First-principles data

We ran r²SCAN+rVV10 on C15H26Br2N2Zn [P1] and found that its volume is 8.8 Å³ per atom. Experimentally, C15H26Br2N2Zn (P1) has a volume of 9.39 Å³/atom (296 K, diffraction).